SiGe [P1] / GGA-PBE (remark: without LO-TO splitting) / highest-frequency Γ mode without LO–TO splitting 431 cm-1; vs expt.: Si0.5Ge0.5 (diamond-type random alloy, Fd-3m): highest zone-centre phonon = 490 cm⁻¹ (film, 300 K, Raman scattering)
Nb2Mo2O11 [R-3m] / PBE+D3(BJ) / VRH shear modulus G 27.36 GPa / E_Hill 68.87 GPa / elastic tensor component C11 145.5 GPa / elastic tensor component C12 63.62 GPa / elastic tensor component C13 25.62 GPa
ZnSe (zinc monoselenide) [P4/nmm] / PET-OMAD-S+D3(BJ) (machine-learned potential) / ΔE relative to the ZB phase 149.0 meV atom⁻¹
ferroelectric lithium metaniobate [R3c] / GGA-PBE (remark: doubtful: it includes the strain energy of another functional's geometry) / formation enthalpy -2.59 eV atom⁻¹; vs expt.: formation enthalpy = -1338 kJ/mol